Calculated properties

BaNbAg2Sb4 (P4mm) by PET-OMAD-S (machine-learned potential) => Hill-averaged shear modulus GH 13.14 GPa, Young's modulus (Voigt–Reuss–Hill average) 36.71 GPa, elastic stiffness coefficient c11 74.57 GPa, elastic stiffness coefficient c12 71.09 GPa, elastic stiffness coefficient c13 44.60 GPa, elastic stiffness coefficient c33 71.69 GPa
Cd2AsCl (P3m1) by PBE+D3(BJ) (remark: doubtful) => Hill-averaged shear modulus GH 4.70 GPa, Young's modulus (Voigt–Reuss–Hill average) 13.42 GPa, elastic stiffness coefficient c11 54.53 GPa, elastic stiffness coefficient c12 49.81 GPa, elastic stiffness coefficient c13 17.55 GPa, elastic stiffness coefficient c33 31.03 GPa
purple plague (AuAl2) by CHGNet 0.3.0 (machine-learned potential) => Hill-averaged shear modulus GH 4.81 GPa, Young's modulus (Voigt–Reuss–Hill average) 14.22 GPa, elastic stiffness coefficient c11 113.0 GPa, elastic stiffness coefficient c12 101.4 GPa, elastic stiffness coefficient c44 4.25 GPa, Voigt-Reuss-Hill Poisson ratio ν_VRH 0.477
MgSiN2 (P3m1) by PET-OMat-S (machine-learned potential) => Hill-averaged shear modulus GH 84.35 GPa, Young's modulus (Voigt–Reuss–Hill average) 212.0 GPa, elastic stiffness coefficient c11 276.2 GPa, elastic stiffness coefficient c12 97.17 GPa, elastic stiffness coefficient c13 61.19 GPa, elastic stiffness coefficient c33 314.2 GPa; vs experimental value: MgSiN2 (Pna21): shear modulus 113 GPa (powder), Young's modulus 281 GPa (powder)
HfVN2 (hafnium vanadium nitride) (R-3m) by PET-OMAD-S (machine-learned potential) => Hill-averaged shear modulus GH 140.1 GPa, Young's modulus (Voigt–Reuss–Hill average) 356.2 GPa, elastic stiffness coefficient c11 440.8 GPa, elastic stiffness coefficient c12 163.3 GPa, elastic stiffness coefficient c13 193.3 GPa, elastic stiffness coefficient c33 363.6 GPa
In2GaPSb2 (P3m1) by PBE => Hill-averaged shear modulus GH 24.24 GPa, Young's modulus (Voigt–Reuss–Hill average) 61.57 GPa, elastic stiffness coefficient c11 79.39 GPa, elastic stiffness coefficient c12 29.44 GPa, elastic stiffness coefficient c13 23.45 GPa, elastic stiffness coefficient c33 90.38 GPa
zinc germanium nitride (R3m) by MACE-MPA-0 (machine-learned potential) => Hill-averaged shear modulus GH 76.48 GPa, Young's modulus (Voigt–Reuss–Hill average) 195.5 GPa, elastic stiffness coefficient c11 278.4 GPa, elastic stiffness coefficient c12 92.96 GPa, elastic stiffness coefficient c13 69.50 GPa, elastic stiffness coefficient c33 301.1 GPa
MgCdZrGeO6 (R3) by SevenNet-0 (machine-learned potential) => Hill-averaged shear modulus GH 74.89 GPa, Young's modulus (Voigt–Reuss–Hill average) 195.1 GPa, elastic stiffness coefficient c11 281.5 GPa, elastic stiffness coefficient c12 124.7 GPa, elastic stiffness coefficient c13 109.0 GPa, elastic stiffness coefficient c33 240.6 GPa
ordered CdSe0.5Te0.5 (R3m) by Stillinger-Weber (force field) => Hill-averaged shear modulus GH 24.30 GPa, Young's modulus (Voigt–Reuss–Hill average) 62.26 GPa, energy relative to the P3m1 phase 0.00 meV atom⁻¹, Voigt-Reuss-Hill Poisson ratio ν_VRH 0.281, longitudinal acoustic velocity (polycrystalline average) 3.701 km s⁻¹, transverse elastic wave velocity in the polycrystal 2.042 km s⁻¹
cubic BAs (F-43m) by PBE+D3 => Hill-averaged shear modulus GH 127.3 GPa, Young's modulus (Voigt–Reuss–Hill average) 290.5 GPa, elastic stiffness coefficient c11 270.4 GPa, elastic stiffness coefficient c12 67.00 GPa, elastic stiffness coefficient c44 148.0 GPa; vs experimental value: shear modulus 128 GPa (zinc blende, single crystal, from measured elastic constants), Young's modulus 388 GPa (cubic, single crystal), C11 291 GPa (single crystal, 295 K, picosecond interferometry), C12 79.5 GPa (cubic, single crystal, 298 K), C44 149 GPa (cubic, single crystal, 298 K)
SiSSe (P3m1) by PBE+D3(BJ) => Hill-averaged shear modulus GH 31.71 GPa, Young's modulus (Voigt–Reuss–Hill average) 76.94 GPa, elastic stiffness coefficient c12 41.20 GPa, elastic stiffness coefficient c13 9.05 GPa, elastic stiffness coefficient c33 37.77 GPa
L12 MnPd3 (Pm-3m) by SevenNet-0 (machine-learned potential) => Hill-averaged shear modulus GH 36.91 GPa, Young's modulus (Voigt–Reuss–Hill average) 97.66 GPa, elastic stiffness coefficient c11 115.8 GPa, elastic stiffness coefficient c12 79.88 GPa, elastic stiffness coefficient c44 59.53 GPa, Voigt-Reuss-Hill Poisson ratio ν_VRH 0.323